First-principles data

TlCl2Br [Cm] by SevenNet-l3i5+D3(BJ) (machine-learned potential) -> average volume per atom 30 A^3/atom
Cd2 Hg2 Mg1 Se5 [I-4m2] by r2SCAN+SOC -> average volume per atom 28 A^3/atom
C1 Si2 Sn1 [Fmm2], biaxially strained by +2.4% in the (001) plane by PET-MAD-S 1.6 (machine-learned potential) -> energy difference ΔE with respect to the unstrained lattice 13.29 meV/atom, mean in-plane normal stress in the tension-positive convention 4.656 GPa
ZnAu2GeS2Se2 [C2] by DFT-PBEsol (remark: doubtful: the gap is so narrow that the bands may be inverted) -> me* 0.16 m_0
Br6 K2 La1 Rb1 [R3] by vdW-DF2 -> calculated lowest direct band-gap energy E_dir 3.476 eV
Au1 I7 Pb1 Sn1 [P1] by DFT-PBEsol -> formation enthalpy -0.6 eV atom⁻¹
TaWTiC3 [R3] by DFT-PBEsol -> bulk modulus K 301 GPa
Bi2 O7 Sn2 [C2/m], under 12 GPa by optB88-vdW -> average volume per atom 13 A^3/atom
As1 F1 Na2 Sr1 [P4/mmm] by DFT-PBEsol -> bulk modulus K 41 GPa
As2 Ca3 [P-3m1] by DFT (LDA) -> average volume per atom 26 A^3/atom
Sc2GeTe [R-3m] by DFT-PBEsol -> bulk modulus K 74 GPa
Cd2 Hg1 S2 Se1 [R3m] by DFT-r2SCAN -> min. optical phonon freq. at Γ (imag. as negative) 24.26 1/cm
Al1 B3 Ga3 N7 [R3m], under 8 GPa by PET-OMAD-S (machine-learned potential) -> average volume per atom 9 A^3/atom
Bi1 O6 Sc1 Sr2 [R-3] by DFT-r2SCAN -> lattice constant a 5.833 Å, lattice parameter c 14.09 Å, mass density 6.303 g/cm3, average nearest-neighbor distance 2.176 Å
Se3 Ti2 [R-3c], biaxially strained by -0.5% in the (0001) plane by BLYP -> calculated Eg 0.0 eV
Cu1 Ir3 [Cmmm], [100] axis strained uniaxially by -1.2% by PET-OMat-S (machine-learned potential) -> average volume per atom 14 A^3/atom
Ga1 Rh1 Ti1 W1 [Imm2] by r2SCAN+D3(BJ) -> average volume per atom 15 A^3/atom
Ba1 Cd2 [Fd-3m], in the BaIn2 lattice by DFT-PBEsol -> density of states within about 0.2 eV of the Fermi energy 0.983 states/eV per atom, isotropically averaged Drude plasma energy 4.054 eV, (ρλ)_avg over directions 12.96 10⁻¹⁶ Ω m²
KTaF6 [Fm-3m] by DFT-HSE06 -> average volume per atom 24 A^3/atom
Ag5 Sn1 [R32], biaxially strained by +1.2% in the (10-10) plane by DFT-PBEsol -> min. optical phonon freq. at Γ (imag. as negative) 62.29 1/cm
As1 Au2 O8 P1 Sr2 [Amm2] by DFT-r2SCAN -> me* 0.45 m_0
ordered Ga0.5Al0.5N [R-3m] by PBEsol on HSE06 bands+SOC -> orientation-averaged electron mobility at 300 K 554.0 cm²/(V s), electron mobility in the ab plane at 300 K 569.8 cm²/(V s), c-axis electron mobility at 300 K 522.5 cm²/(V s), μe along the stress axis at 300 K 522.5 cm²/(V s), mean electron mobility transverse to the applied stress at 300 K 569.8 cm²/(V s), one-third of the trace of the hole mobility tensor at 300 K 34.10 cm²/(V s); vs expt.: Ga0.5Al0.5N (alloy, P63mc): electron mobility = 74 cm²/(V s) (film, 4.4e+18 carriers per cm³, n-type, Si-In co-doped), electron mobility = 33.6 cm²/(V s) (film, doped, 1.4e+18 carriers per cm³, 295 K, Hall mobility, van der Pauw Hall effect); Ga0.5Al0.5N (alloy, wurtzite, P63mc): hole mobility = 2.7 cm²/(V s) (film, 2.2e+17 carriers per cm³, p-type, Mg-doped, on AlN/sapphire template)
C4 Si3 Ti1 [R3m] by vdW-DF-cx -> calculated Eg 1.2 eV
B4 V1 W1 [Immm] by PET-OMat-S (machine-learned potential) (remark: without LO-TO splitting) -> highest phonon wavenumber at q = 0 (without LO–TO splitting) 866 1/cm
B2 Pb1 Se4 [I422] by DFT (LDA) -> average volume per atom 21 A^3/atom
Au4 Ca1 Sb2 [R-3m] by DFT (LDA) -> calculated Eg 0.0 eV
Ir4 Ni1 [R-3m] by DFT-PBEsol (remark: without LO-TO splitting) -> highest phonon wavenumber at q = 0 (without LO–TO splitting) 265 1/cm
Mg1 Ti1 Zn1 [P4/nmm] by DFT (LDA) -> calculated Eg 0.0 eV
Cd1 Ge1 K2 S4 [C2] by DFT-r2SCAN -> min. optical phonon freq. at Γ (imag. as negative) 60.47 1/cm, average high-frequency dielectric constant 4.196, directionally averaged long-wavelength refractive index 2.049
AgCu3Ga2 [P3m1] by DFT-PBEsol -> min. optical phonon freq. at Γ (imag. as negative) 41.07 1/cm, 300 K lattice-scattering resistivity in the basal plane 7.172 micro-ohm cm, phonon-induced electrical resistivity in the c direction at 300 K 8.349 micro-ohm cm, EPC constant λ 0.430, electronic MFP λe (T = 300 K) 11.53 nm
MgCdInBi [Pmmm], -0.8% uniaxial strain along [001] by DFT-PBEsol -> average volume per atom 25 A^3/atom
Fe2P-type Pd2Ge, biaxially strained by -2% in the (0001) plane by rev-vdW-DF2 -> average volume per atom 15 A^3/atom